- Ca3Sr2Ba [#123], neutral N in an interstitial position (N_i), 24 atoms per supercell: HSE06 hybrid DFT DOS within ~0.4 eV of E_F 1.061 states/eV per atom
- In2Ni2Ca [#139]: HSE06 hybrid DFT DOS within ~0.4 eV of E_F 0.446 states/eV per atom
- Mg4RbSb3 [#123], neutral Sb-site vacancy (VSb) (8-fold site), 32-atom simulation cell, with respect to the elemental phases: HSE06 hybrid DFT (remark: doubtful: it includes the strain energy of another functional's geometry) formation enthalpy 3.3 eV
- ordered InP0.5Sb0.5 [#5]: r2SCAN meta-GGA calculated bandgap 0.3 eV
- ordered BiI0.5Br2.5 [#1]: HSE06+D3(BJ) volume 35 Å³ per atom
- AuSO4 [#82]: r2SCAN meta-GGA volume 13 Å³ per atom [measured: AuSO4 (Pbca): volume = 14.71 Å³/atom (diffraction)]
- Pd2K4H6BrCl [#44]: TM (remark: doubtful: it includes the strain energy of another functional's geometry) formation energy -0.6 eV/atom
- Zr2AuC [P21/m]: r2SCAN meta-GGA DOS within ~0.4 eV of E_F 0.557 states/eV per atom